First-principles data

r2SCAN predicts that copper selenophosphate (space group P-43m) has an E$_{form}$ of -0.17 eV atom⁻¹.
r2SCAN predicts that beta-ditantalum nitride has an E$_{form}$ of -1.03 eV atom⁻¹. As measured, it has a formation enthalpy of -270.7 kJ/mol, or -0.9352 eV/atom (298.15 K, combustion bomb calorimetry).
LDA gives Sr$_{4}$PBiO (space group I4mm) (remark: doubtful: it includes the strain energy of another functional's geometry) an E$_{form}$ of -1.65 eV atom⁻¹.
SCAN+rVV10 predicts that barium yttrium oxide (space group Cmcm) (remark: doubtful: it includes the strain energy of another functional's geometry) has an E$_{form}$ of -3.69 eV atom⁻¹.